Computed values

## 1T-HfS2
DFT (PBEsol) results
remark: doubtful: it includes the strain energy of another functional's geometry
formation energy per atom: -1.69 eV per atom

## (10-11) rhombohedral Ni3S2 surface, d_slab = 4.1 Å
r²SCAN+rVV10 results
remark: doubtful: it includes the strain energy of another functional's geometry
surface formation energy: 1.10 J m⁻²

## iron gallium chloride (FeGaCl6) in R3, No. 146, isolated sheet, 2 monolayers
rev-vdW-DF2 results
remark: doubtful: the run may have ended in a false, metastable or unconverged electronic or spin state
net magnetic moment μ: 0.12 Bohr magnetons per atom

## CdZn2Se3 in P63mc, (10-10) surface, 3.5 Å film
HSE06@PBE results
electron affinity χ: 3.30 eV

## chalcopyrite CdSnP2, Bi incorporated on the Sn sublattice, 1 out of 8
r²SCAN0 results
remark: doubtful: the run may have ended in a false, metastable or unconverged electronic or spin state
theoretical largest eigenvalue gap in the neighborhood of the Fermi level: 0.308 eV
theoretical energy of the lowest unoccupied state relative to the highest occupied state: 0.000 eV
net magnetic moment of the simulation cell (spin only): 0.500 μ_B
maximum atom-resolved spin moment: 0.059 μ_B
measured: undoped CdSnP2 (chalcopyrite, I-42d): band gap 1.17 eV (direct, lowest interband transition A)

## anatase (TiO2), (110)-oriented surface, d_slab = 6.7 Å
DFT (PBE) results
electron affinity χ: 4.25 eV
measured: TiO2 (anatase, I41/amd): electron affinity 3.9 eV

## B20 MnSi in P213, (001) surface, 9.1 Å film
DFT (PBE) results
N(E) within ~0.2 eV of E_F: 0.553 states/eV per atom
DOS spin polarization near E_F: -35.19 %
maximum atom-resolved spin moment: 2.668 μ_B

## (010) intermetallic W3Ag2 surface in Fmmm, No. 69, d_slab = 4.4 Å
EAM (force field) results
surface formation energy: 1.76 J m⁻²

## (001) OsSbSe surface in P21/c, No. 14, d_slab = 8.8 Å
DFT (PBEsol) results
mean distance to the closest neighbouring atom: 2.456 Å
slab thickness d between the centres of the outermost atoms: 7.049 Å
min. internuclear distance: 2.374 Å

## tantalum oxide (Ta2O5) in Cmmm, No. 65, (010)-oriented surface, d_slab = 13.0 Å
DFT (PBEsol) results
ionization potential (IP): 5.64 eV

## (010) CsGeBr2Cl surface in Cm, No. 8, d_slab = 16.0 Å
DFT (PBE) results
ionization potential (IP): 5.69 eV

## SbTaO4 in Pnna, No. 52
DFT (PBE) results
theoretical density: 7.181 g/cm³
mean distance to the closest neighbouring atom: 1.974 Å
unit cell dimension a: 5.632 Å
b-axis lattice constant: 11.99 Å
unit cell dimension c: 5.023 Å
average distance between Sb and its 2 nearest neighbours: 2.049 Å
measured: a = 4.916, b = 11.78, c = 5.542 Å (diffraction, on the paper's own axes); SbTaO4 (stibiotantalite, Pna21): density 7.53 g/cm³

## barium niobium oxide (Ba4Nb2O9) in P63/m, No. 176, K incorporated on the Ba sublattice (site 3 of 3), 1 out of 8
MACE-MPA-0 (machine-learned potential) results
substitutional energy: 2.61 eV

## silver copper tin antimonide (Ag10Cu2Sn3Sb) in Pm, No. 6, neutral Sb on the Sn site (site 3 of 3), supercell of 32 atoms
DFT (PBEsol) results
N(E) within ~0.4 eV of E_F: 0.242 states/eV per atom

## gamma-AlH3, Ge incorporated on the Al sublattice (site 2 of 2), doped with 16.7% germanium
AM05 results
theoretical largest eigenvalue gap in the neighborhood of the Fermi level: 1.072 eV
theoretical energy of the lowest unoccupied state relative to the highest occupied state: 0.000 eV
measured: undoped AlH3 (R-3c): optical gap 3.72 eV (powder, UV-vis diffuse reflectance absorption edge)

## (11-20) WC-type NbN surface, d_slab = 7.3 Å
rev-vdW-DF2 results
N(E) within ~0.2 eV of E_F: 0.551 states/eV per atom